| Compound | Symmetry | Case | Theory | Volume [Å3/atom] | experiment |
|---|---|---|---|---|---|
| CdZn2SeTe2 | I-4m2 | - | HSE06 | 28.9 | - |
| hexagonal AgCu$_{2}$ | P6$_{3}$/mmc | - | HSEsol | 13.5 | - |
| B19 VPt | Pmma | -1.6% uniaxial strain along [010] | HSE06 | 13.7 | unstrained VPt (P4/mmm): volume = 14.08 Å³/atom (diffraction) |
| tetragonal Au$_{2}$OsRu$_{3}$Sc$_{6}$ | I4mm | - | PBEsol | 16.8 | - |
| cubic F$_{6}$K$_{2}$S | Fm$\bar{3}$m | - | WC | 15.6 | - |
| cubic ordered FrBa$_{0.5}$Sr$_{0.5}$F$_{3}$ | Fm$\bar{3}$m | ε$_{biax}$ = +2% in the (111) plane | HISS | 24.4 | - |
| HfPdCuIn | F-43m | +3% biaxial strain in the (110) plane | r2SCAN | 17.4 | - |
| rhombohedral perovskite CoLaO$_{3}$ | - | - | PBEsol | 10.8 | CoLaO3 (Pm-3m): volume = 11.15 Å³/atom (diffraction) |
| scheelite-type O$_{4}$ScV | - | ε$_{biax}$ = -1.5% in the (001) plane | HSE06 | 10.2 | unstrained O4ScV (I41/amd): volume = 11.79 Å³/atom (296 K, diffraction) |
| cubic GeSr$_{2}$ | Fm$\bar{3}$m | - | AM05 | 36.6 | GeSr2 (Pnma): volume = 33.67 Å³/atom (diffraction) |
| trigonal Li$_{2}$O$_{2}$Sr | P$\bar{3}$m1 | - | mBEEF | 12.0 | - |
| rhombohedral SrZn$_{3}$ | R$\bar{3}$m | - | BEEF-vdW | 23.8 | - |
| cubic InN | - | - | LDA | 15.1 | InN (P63mc): volume = 15.39 Å³/atom (diffraction) |
| tetragonal AlB$_{4}$N$_{5}$ | I$\bar{4}$ | ε$_{biax}$ = +3% in the (001) plane | PET-MAD-S 1.6 (machine-learned potential) | 6.9 | - |
| hexagonal AlCuNiTi | P6$_{3}$mc | - | LDA | 12.9 | - |
| cubic Te$_{2}$Zr | Fd$\bar{3}$m | - | BLYP | 35.3 | - |
| AlScBi$_2$O$_6$ | #146 | (0001) biaxial strain, ε = +0.75% | PET-OMAD-S (machine-learned potential) | 12.4 | - |
| trigonal MoN$_{2}$V | P$\bar{3}$m1 | - | r2SCAN | 9.3 | - |
| Na6B2AsP3 | R3 | - | PBEsol | 22.6 | - |
| L21 Co$_{2}$ScSn | - | - | PBEsol | 14.3 | volume = 14.81 Å³/atom (diffraction) |
| Ag2ZnSiSSe3 | Cm | - | BEEF-vdW | 24.5 | - |
| Mg2Zn3O5 | I-4m2 | - | PET-OMat-S+D3(BJ) (machine-learned potential) | 12.1 | - |
| trigonal ordered In$_{0.5}$Al$_{1.5}$NAs | P3m1 | - | HISS | 17.2 | - |
| Mg2CdZn3S6 | P3m1 | - | LDA | 16.8 | - |
| trigonal La$_{3}$Sb$_{2}$Te | P$\bar{3}$m1 | - | HSE06 | 34.5 | - |
| tetragonal ordered CdS$_{0.75}$Se$_{0.25}$ | P$\bar{4}$m2 | - | PET-OMAD-S (machine-learned potential) | 25.5 | - |
| TiNbIr6 | P4/mmm | - | r2SCAN | 14.5 | - |
| In5As3Sb2 | I-4m2 | - | PET-OMAD-S+D3(BJ) (machine-learned potential) | 29.7 | - |
| orthorhombic ordered Ca$_{0.5}$Ba$_{0.5}$TiO$_{3}$ | Amm2 | - | WC | 12.4 | - |
| Ba2SeH2 | P-3m1 | at 2 GPa | PBEsol | 24.8 | - |
| orthorhombic Hf$_{2}$NZr | Cmmm | -1.2% axial strain in the [010] direction | r2SCAN | 17.5 | - |
| trigonal CN$_{5}$Ti$_{6}$ | P$\bar{3}$m1 | - | LDA | 9.2 | - |